DFT results

Within DFT-PBEsol, Al2O3 in P63/mmc is found to have an elastic stiffness c33 of 392.1 GPa, an elastic stiffness c44 of 141.6 GPa, a VRH Poisson's ratio of 0.279, a longitudinal sound velocity vl (polycrystalline) of 10.04 km s⁻¹, a polycrystalline shear wave velocity of 5.564 km s⁻¹ and a Debye temperature ΘD from the average sound velocity of 884.0 K. Experimentally, Al2O3 (R-3c) has a transverse speed of sound of 6200 m/s (ceramic, 293 K, 99.8% Al2O3, 0.2% MgO, 96% dense). Experimentally, Al2O3 (phase not stated) has a Poisson's ratio of 0.27 (ceramic, 298 K), a longitudinal speed of sound of 10.56 km/s (ceramic, 99.5% alumina with aluminosilicate glass, density 3.89 g/cm3) and a Debye temperature of 923 K.
Within MACE-MPA-0 (machine-learned potential), NiCo6Pt in P-6m2 is found to have an isotropic shear modulus μ (Hill approximation) of 101.1 GPa, a Young's modulus E in the Hill approximation of 263.1 GPa, an elastic stiffness c11 of 377.0 GPa, an elastic stiffness c12 of 161.4 GPa, an elastic stiffness c13 of 128.3 GPa and an elastic stiffness c33 of 401.2 GPa.
CoNi4Au3 in Cmmm was studied in DFT-r2SCAN, where its volume per atom equals 13.3 Å^3/atom.
CS14 in R-3m (at 0.5 GPa) was studied in r2SCAN+D3(BJ)-ATM, where its volume per atom equals 24.8 Å^3/atom. In experiments on CS14 (R-3m) at ambient pressure, the volume is 25.30 Å³/atom (diffraction).
Sc2RuPd in Fm-3m was studied in vdW-DF-C09, where its bulk modulus equals 145 GPa.
Within DFT-HSE06, ErPdAs in F-43m is found to have a magnetic moment per atom of 1.00 μB/atom.
Within DFT-PBEsol, CoZn in Pmmn (remark: without LO-TO splitting) is found to have an ω_max(Γ) of 279 cm^-1.
Zr2Ni4GaSb in P-3m1 (uniaxial [1-100] strain of +2%) was studied in DFT-HSE06, where its DOS within ~0.2 eV of EF equals 0.417 states/eV per atom, its elastic strain energy equals 3.451 meV/atom and its uniaxial stress σ (positive in tension) equals 3.688 GPa.
TiPtSe2Te2 in Cm was studied in r2SCAN+rVV10, where its E_f equals -0.75 eV atom⁻¹.
Within r2SCAN+SOC, HfNi6Ge6 in P6/mmm (biaxial ε∥ = +1.5%, (0001) plane) is found to have a volume per atom of 13.5 Å^3/atom.
ordered Mg2PCl0.5I0.5 in R-3m was studied in PET-MAD-S 1.6 (machine-learned potential), where its elastic stiffness c11 equals 105.9 GPa, its elastic stiffness c12 equals 35.89 GPa, its elastic stiffness c13 equals 19.37 GPa, its elastic stiffness c33 equals 93.72 GPa and its elastic stiffness c44 equals 6.82 GPa.
L12 Fe3Ga in Pm-3m (-2.25% uniaxial strain along [111]) was studied in WC, where its magnetic moment per atom equals 1.67 μB/atom.
C5H8BrIN2OS in P-1 was studied in r2SCAN+D3(BJ), where its theoretical minimum direct band gap equals 2.706 eV.
ordered Zr0.5Ti1.5BiP in P3m1 was studied in PET-MAD-S 1.6 (machine-learned potential), where its bulk modulus equals 105 GPa.
Within DFT-PBEsol, Ti3Cu2Al in P4/mmm is found to have a DOS within ~0.2 eV of EF of 1.012 states/eV per atom, an isotropic shear modulus μ (Hill approximation) of 55.12 GPa, a Young's modulus E in the Hill approximation of 145.4 GPa, an elastic stiffness c11 of 166.7 GPa, an elastic stiffness c12 of 107.5 GPa and an elastic stiffness c13 of 118.0 GPa.
GdAgOTe in P4/nmm was studied in DFT-r2SCAN (remark: doubtful), where its conduction-band effective mass equals 1.16 m_0.
Within DFT-HSE06, tetragonal PdS (uniaxial [100] strain of +2.4%) is found to have a volume per atom of 17.3 Å^3/atom. When unstrained PdS (P42/m) is measured, the volume is 17.08 Å³/atom (diffraction).
Within DFT-HSE06, Mn2B in I4/mcm is found to have a theoretical band gap of 0.00 eV. In experiments on Mn2B (phase not stated), the band gap is 0 eV (a metal, no gap).
Within PET-OMat-S+D3(BJ) (machine-learned potential), La2SnCl2 in R-3m is found to have a volume per atom of 31.8 Å^3/atom.
Within MVS, BaCaRuInO6 in F-43m (remark: not the ground state; doubtful) is found to have a reciprocal of the direction-averaged inverse hole effective mass of 1.898 m_0.
Within PBEsol+U, LaV2O6 in C2/m (biaxial ε∥ = +3%, (010) plane) is found to have a largest local spin magnetic moment μ_spin of 0.614 Bohr magnetons.
Within DFT-r2SCAN, B7NP6 in I-4m2 (+1.5% biaxial strain in the (001) plane) is found to have an out-of-plane strain normal to (001) of -0.645 %.
Within r2SCAN+SOC, PtNb2S4Se2 in C2/m (biaxial ε∥ = +2.4%, (010) plane) is found to have a DOS within ~0.2 eV of EF of 0.175 states/eV per atom.
TiNiAl6 in C2/m (at 5 GPa) was studied in EAM (force field) (remark: doubtful: it relaxed to a cell whose proportions differ from the given one's by over 8%), where its volume per atom equals 15.2 Å^3/atom.
Within MS-B86bl, WTiSi2C4 in P3m1 (P3m1 ordered phase, 10% dissimilar pairs) (remark: doubtful: it includes the strain energy of another functional's geometry) is found to have an E_f of 0.07 eV atom⁻¹.
Within DFT-PBEsol, Pb2CdS3 in I4/mmm is found to have a volume per atom of 24.0 Å^3/atom.
C12H14N4O6Zn in P-1 was studied in HSE06+D3(BJ), where its conduction-band effective mass equals 1.64 m_0.
Within DFT-PBEsol, Ba2GaNbO6 in P4/mmm is found to have a bulk modulus of 160 GPa.
Within optB86b-vdW, C54 RuAl2 (biaxial ε∥ = -1%, (001) plane) is found to have an elastic strain energy of 3.260 meV/atom and a ⟨σ∥⟩ (tension positive) of -3.774 GPa.
Within MACE-MPA-0 (machine-learned potential), SnPtNi6 in P4/mmm is found to have a lowest optical-branch frequency at the BZ center (negative for an imaginary mode) of 66.29 cm^-1.
K2Na2PoTe in P4/nmm was studied in DFT-PBEsol, where its bulk modulus equals 17 GPa.
Ir3GaB in R-3m was studied in BEEF-vdW, where its DOS within ~0.2 eV of EF equals 0.722 states/eV per atom.